## ordered Al₁.₅In₀.₅S₂Se (space group Cm, #8)
optB88-vdW results
calculated band gap E_g: 1.96 eV

## ordered Ge₀.₂₅Si₀.₇₅ (space group P-4m2, #115), +1.5% biaxial strain in the (001) plane, other dimensions held
WC results
calculated band gap E_g: 0.33 eV

## PbCdSe2 (space group P-4m2)
r2SCAN meta-GGA results
calculated band gap E_g: 1.04 eV

## Fe2P-type Pd₂Ge
OFR2 results
calculated band gap E_g: 0.00 eV

## ordered CsBaAs₀.₅Sb₀.₅ (space group P4mm, #99), at 0.5 GPa
HSE12 results
calculated band gap E_g: 1.78 eV

## ZnHg₂PbTeS₃ (space group Pmm2, #25)
HSE06 hybrid DFT results
calculated band gap E_g: 1.79 eV

## NaInHfF6 (space group P312)
r2SCAN0+SOC results
calculated band gap E_g: 6.18 eV

## SnNiLuLi (space group F-43m, #216), -2% biaxial strain in the (001) plane
DFT-LDA results
calculated band gap E_g: 0.50 eV

## Hg₂Cd₄Se₂TeS₃ (space group C2, #5), at 6 GPa
HSE06 hybrid DFT results
calculated band gap E_g: 1.28 eV

## AuCuHgSnS4 (space group I-4)
SCAN+rVV10 results
calculated band gap E_g: 0.00 eV

## Be2Al2Si2P5N (space group P1), -2.4% uniaxial strain along [100]
HSE06 hybrid DFT results
calculated band gap E_g: 1.48 eV

## ordered GaP₀.₂₅As₀.₂₅Sb₀.₅ (space group Pmm2, #25), +0.75% uniaxial strain along [010]
HSE06 hybrid DFT results
calculated band gap E_g: 0.66 eV

## InHgRbF₆ (space group P312, #149)
HSE06 hybrid DFT results
calculated band gap E_g: 4.98 eV

## Na2TlNbO4 (space group I-42m)
GAM results
calculated band gap E_g: 3.43 eV

## Ru₃TaSc₂Si₃ (space group Amm2, #38)
HSE06 hybrid DFT results
calculated band gap E_g: 0.00 eV

## NaYSSe (space group R3m)
DFT-LDA results
calculated band gap E_g: 1.77 eV

## ordered Hf₀.₂₅Ti₀.₇₅Se₂ (space group P1, #1)
DFT (PBEsol) results
calculated band gap E_g: 0.00 eV

## TiSi₃C₄ (space group Amm2, #38), +2% biaxial strain in the (001) plane
M08-SO results
calculated band gap E_g: 4.86 eV

## ZrGeO₄ (space group C222₁, #20), on the lattice of TiGeO4
MGGAC results
calculated band gap E_g: 5.72 eV

## SnZrHfS₆ (space group Cm, #8), +2% biaxial strain in the (001) plane, other dimensions held
HSE06+D3(BJ) results
calculated band gap E_g: 1.23 eV

## RhLiF₄ (space group Cmmm, #65)
DFT-LDA results
calculated band gap E_g: 0.93 eV

## AgYNa₂I₅Br (space group P1, #1)
r2SCANh results
calculated band gap E_g: 4.07 eV

## TiRh2In (space group Fm-3m)
HSE06 hybrid DFT results
calculated band gap E_g: 0.00 eV

## CuKC₂ (space group P4/mmm, #123)
DFT (PBEsol) results
calculated band gap E_g: 1.67 eV

## Ga₆InP₇ (space group R3m, #160), +2% biaxial strain in the (0001) plane
HSE06 hybrid DFT results
calculated band gap E_g: 1.80 eV

## HfTa2C2 (space group Immm)
r2SCAN+D3(BJ) results
calculated band gap E_g: 0.00 eV

## HfPbO₃ (space group R3m, #160), at 15 GPa
DFT-LDA results
calculated band gap E_g: 2.76 eV
experiment: HfPbO3 (perovskite, Pbam) at ambient pressure: band gap = 3.4 eV (optical measurement)

## Sr2ZnGa3Al4 (space group P-4m2), on the lattice of La2ZnGa3Al4
HISS results
calculated band gap E_g: 0.00 eV

## Bi₃Sr₆I₂Br (space group C2/m, #12)
HSE06 hybrid DFT results
calculated band gap E_g: 1.44 eV

## TlAl₂Ir₃Mn₃Ta₃ (space group Imm2, #44), -2.25% biaxial strain in the (001) plane, other dimensions held
optB88-vdW results
remark: doubtful: the gap is so narrow that the bands may be crossed or inverted
calculated band gap E_g: 0.10 eV

## AlInSe₂Te (space group Cm, #8), +1.6% biaxial strain in the (001) plane
TM results
calculated band gap E_g: 0.00 eV

## MoTiTa₂P₄ (space group Pmm2, #25)
SCAN results
calculated band gap E_g: 0.00 eV